Computed values

[BEEF-vdW] NbHfN2 in Pbcm, No. 57: mean density of states in a window of roughly ±0.4 eV centred on EF = 0.312 states/eV per atom
[PBEsol] Pd2UGe2 in I4/mmm, No. 139, (100) slab, 8.2 Å thick (remark: not the ground state): electron work function = 4.12 eV
[r2SCAN+rVV10] trirutile nickel tantalate, Sb dopant on a Ta site (Sb_Ta), 1/8 substitution: net spin magnetization integrated over the cell = 8 Bohr magnetons, maximum site-projected spin moment = 1.698 Bohr magnetons
[HSE06] MoYN3 in P2_1/m, No. 11: average volume per atom = 15.2 Å³/atom
[PBEsol] ErSeO3Cl in Pnma, No. 62, (010) slab, 3.5 Å thick: electron affinity = 6.17 eV
[MS0] ZrHfCS in P-6m2, No. 187, P dopant on a S site (P_S) (next to 6 Hf), 1/8 substitution (remark: doubtful: it includes the strain energy of another functional's geometry): ΔE_sub = 0.82 eV
[rev-vdW-DF2] boron nitride (BN) in P-6m2, No. 187: average volume per atom = 8.9 Å³/atom [lab value: BN (F-43m): volume = 5.91 Å³/atom (diffraction)]
[PET-OMat-S (machine-learned potential)] EuLi2GeS4 in I-42m, No. 121, (100) slab, 16.2 Å thick: γ_surf = 0.36 J m-2
[HSE06] ordered Cd0.875Zn0.125S0.875Te0.125 in R3m, No. 160: theoretical largest eigenvalue gap in the neighborhood of the Fermi level = 0.431 eV, theoretical highest occupied to lowest unoccupied eigenvalue gap = 0.431 eV
[PBEsol] Sc2KRbAs2O in I4mm, No. 107, (100) slab, 6.5 Å thick: electron work function = 3.02 eV
[r2SCAN+D3(BJ)] CsIF in I4/mmm, No. 139, (101) slab, 8.5 Å thick (remark: doubtful: it includes the strain energy of another functional's geometry): γ_surf = 0.21 J m-2
[r²SCAN] ZnRhSr in P4/nmm, No. 129, (100) slab, 6.7 Å thick: electron work function = 3.21 eV
[r²SCAN] Pd3Ti3Ge2Si, slab cut parallel to the (10-10) plane, approximately 11 Å thick, indexed in the unit cell of the ordered structure: electron work function = 3.71 eV
[HSE06] PdAg2O2 in C2/m, No. 12: theoretical direct band gap = 1.930 eV
[optB88-vdW] stibnite Sb2S3 in Pnma, Br substituting for S (3-fold site), 1 in 24 (remark: doubtful: it includes the strain energy of another functional's geometry): ΔE_sub = 0.08 eV
[r²SCAN] ordered Ta3W0.5Mo0.5 in I4/mmm, No. 139: lattice parameter along the a axis = 4.600 Å, unit-cell edge length c = 13.14 Å, ρ_calc = 16.31 g/cm³, average distance from each atom to its closest neighbor = 2.805 Å, shortest interatomic distance = 2.789 Å
[PBEsol+DMFT] PdRh2Ru in P4/mmm, No. 123, (110) slab, 3.8 Å thick: maximum long-time d-shell magnetic moment in the paramagnetic phase = 0.371 Bohr magnetons, maximum instantaneous local moment of a d shell = 1.686 Bohr magnetons, effective mass enhancement = 1.358
[PBEsol] ScHf2Zr4 in R-3m, (0001) surface, 17.9 Å film: electron work function = 4.39 eV
[AM05] CsRbTe3 in Cmc21: directionally averaged hole effective mass (harmonic mean) = 1.202 mₑ
[HSE06] Si8C7Ge in Pmm2, No. 25, neutral Si vacancy (V_Si) (site 4 of 6), simulation box of 32 atoms: mean density of states in a window of roughly ±0.4 eV centred on EF = 0.095 states/eV per atom
[MN12-SX] ordered BaS0.25Se0.75 in Pmmm, No. 47, Te dopant on a Se site (Te_Se) (site 1 of 2), x_Te = 8.33%: theoretical largest eigenvalue gap in the neighborhood of the Fermi level = 2.578 eV, theoretical highest occupied to lowest unoccupied eigenvalue gap = 2.578 eV
[HSE06] Pb8Sc3Zr5 in Cm, No. 8: theoretical band gap = 0.00 eV
[PET-MAD-S 1.6 (machine-learned potential)] permingeatite (Cu3SbSe4), Bi dopant on a Sb site (Bi_Sb), 1/4 substitution: ΔE_sub = 0.10 eV
[r2SCAN+rVV10] AuCo2Hf2 in P4/mbm, No. 127: mean density of states in a window of roughly ±0.2 eV centred on EF = 0.901 states/eV per atom
[PBEsol] Ni2Ru2Mo in I4mm, No. 107, (110) slab, 3.7 Å thick: electron work function = 4.82 eV
[LDA] TiSn2PtS8 in P2/m, neutral S-on-Sn antisite (site 1 of 2), 24-atom cell: mean density of states in a window of roughly ±0.4 eV centred on EF = 0.229 states/eV per atom
[r²SCAN] Lu3ScGe4 in Cm: average nearest-neighbor distance around Sc (CN = 7) = 2.925 Å, average nearest-neighbor distance around Lu (CN = 7) = 2.934 Å
[HLE16] NiRb2H4, slab cut parallel to the (100) plane, approximately 9 Å thick, indexed in the unit cell of the ordered structure: electron affinity = 2.09 eV
[r2SCAN+SOC] SnNbTiHf in P4mm, No. 99: mean density of states in a window of roughly ±0.2 eV centred on EF = 0.650 states/eV per atom, ⟨vF⟩ = 3.886 10⁵ m/s
[HSE06] Ga6As5Sb in P3m1: theoretical largest eigenvalue gap in the neighborhood of the Fermi level = 0.361 eV, theoretical highest occupied to lowest unoccupied eigenvalue gap = 0.361 eV
[HISS] AlAu4Ti3 in I4/mmm, No. 139, (100) slab, 4.4 Å thick: mean density of states in a window of roughly ±0.2 eV centred on EF = 0.333 states/eV per atom, DOS spin polarization near EF = -53.40 %, maximum site-projected spin moment = 1.547 Bohr magnetons
[WC] Al4Ga2Ba, slab cut parallel to the (110) plane, ~9 Å thick, indexed on the ordered crystal's axes, outermost Ga replaced by In (remark: doubtful): mean density of states in a window of roughly ±0.2 eV centred on EF = 0.376 states/eV per atom